Formula	Space group	System	Theory	Result	experiment
Zr3TaC2N2	R-3m	-1.5% biaxial strain in the (0001) plane	r2SCAN meta-GGA	length of lattice vector a 3.193 Å; cell length c 32.09 Å; ρ 8.910 g/cc; mean nearest-neighbor separation 2.263 Å; d_min(C–first shell) 2.237 Å; maximum distance from C to its first-shell neighbors 2.287 Å	-
KRbO	F-43m, cubic	-	HSE06 hybrid DFT	length of lattice vector a 6.605 Å; ρ 3.241 g/cc; mean nearest-neighbor separation 2.860 Å	-
Ta2Pd3	Fmmm	-	r2SCAN meta-GGA	length of lattice vector a 3.992 Å; b-axis lattice constant 4.000 Å; cell length c 19.88 Å; ρ 14.26 g/cc; mean nearest-neighbor separation 2.782 Å; average distance from Pd to its 12 nearest neighbors 2.825 Å	-
Mg2SnPbS2Se2	Cm	-2% uniaxial strain along [001]	r2SCAN meta-GGA	length of lattice vector a 13.99 Å; b-axis lattice constant 3.976 Å; cell length c 6.655 Å; ρ 5.392 g/cc; mean nearest-neighbor separation 2.661 Å; d_min(Pb–first shell) 2.919 Å	-
Co4N	Pm-3m	-2% uniaxial strain along [111]	r2SCAN meta-GGA	length of lattice vector a 3.698 Å; ρ 8.205 g/cc; mean nearest-neighbor separation 1.997 Å; d_min(Co–first shell) 1.849 Å; maximum distance from Co to its first-shell neighbors 2.638 Å; strain averaged over the two transverse directions 0.734 %	unstrained Co4N (Pm-3m): a = 3.738 Å
BaO3	Aea2, orthorhombic	-	r2SCAN meta-GGA	length of lattice vector a 5.865 Å; b-axis lattice constant 7.222 Å; cell length c 6.332 Å; ρ 4.589 g/cc; mean nearest-neighbor separation 1.757 Å; d_min(Ba–first shell) 2.686 Å	-
C40 chromium disilicide	-	(0001) in-plane biaxial strain of -1%	HSE06 hybrid DFT	length of lattice vector a 4.307 Å; cell length c 6.313 Å; ρ 5.314 g/cc; mean nearest-neighbor separation 2.443 Å; d_min(Si–first shell) 2.442 Å; maximum distance from Si to its first-shell neighbors 2.491 Å	unstrained CrSi2 (hexagonal, P6222): density 5 g/cm³ (theoretical density); unstrained CrSi2 (γ hP9, P6222): a = 4.42 Å
WC-type HfS	P-6m2	-1.2% biaxial strain in the (11-20) plane	r2SCAN meta-GGA	length of lattice vector a 3.372 Å; cell length c 3.394 Å; ρ 10.35 g/cc; mean nearest-neighbor separation 2.583 Å; d_min(Hf–first shell) 2.583 Å; maximum distance from Hf to its first-shell neighbors 2.595 Å	unstrained HfS (hexagonal, P-6m2): a = 3.375, c = 3.435 Å
NbNi2	Fmmm	-	r2SCAN meta-GGA	length of lattice vector a 4.467 Å; b-axis lattice constant 4.468 Å; cell length c 7.812 Å; ρ 8.960 g/cc; mean nearest-neighbor separation 2.583 Å; average distance from Nb to its 10 nearest neighbors 2.590 Å	-
Zn2CdS3	P3m1, trigonal	(11-20) in-plane biaxial strain of +2.4%	DFT (PBEsol)	length of lattice vector a 3.937 Å; cell length c 9.865 Å; ρ 4.351 g/cc; mean nearest-neighbor separation 2.374 Å; d_min(S–first shell) 2.340 Å; maximum distance from S to its first-shell neighbors 2.547 Å	-
zinc telluride	P42/mnm, tetragonal	-	r2SCAN meta-GGA	length of lattice vector a 7.443 Å; cell length c 4.344 Å; ρ 5.326 g/cc; mean nearest-neighbor separation 2.626 Å; average distance from Zn to its 4 nearest neighbors 2.653 Å	ZnTe (F-43m): density 5.636 g/cm³ (300 K)
Ga2InZn3Pd3Rh3	Cmm2, orthorhombic	external pressure of 4 GPa	r2SCAN meta-GGA	length of lattice vector a 4.340 Å; b-axis lattice constant 13.03 Å; cell length c 5.931 Å; ρ 10.68 g/cc; mean nearest-neighbor separation 2.578 Å; d_min(Ga–first shell) 2.543 Å	-
InCdRbCl6	P312, trigonal	-	r2SCAN meta-GGA	length of lattice vector a 6.712 Å; cell length c 7.309 Å; ρ 3.060 g/cc; mean nearest-neighbor separation 2.633 Å	-
Ga6InP7	R3m, rhombohedral	(0001) in-plane biaxial strain of +1%	HSE06 hybrid DFT	length of lattice vector a 3.945 Å; cell length c 66.87 Å; ρ 4.145 g/cc; mean nearest-neighbor separation 2.378 Å; d_min(In–first shell) 2.481 Å; maximum distance from In to its first-shell neighbors 2.548 Å	-
ordered Hf0.5Zr0.5SiO4	I-4, tetragonal	-	r2SCAN meta-GGA	length of lattice vector a 4.729 Å; cell length c 10.50 Å; ρ 6.420 g/cc; mean nearest-neighbor separation 1.731 Å; d_min(Zr–first shell) 2.146 Å; maximum distance from Zr to its first-shell neighbors 2.271 Å	-
MgCaSrPAs	Cmc21, orthorhombic	-	r2SCAN meta-GGA	length of lattice vector a 4.313 Å; b-axis lattice constant 16.66 Å; cell length c 7.229 Å; ρ 3.298 g/cc; mean nearest-neighbor separation 2.758 Å; average distance from Ca to its 9 nearest neighbors 3.158 Å	-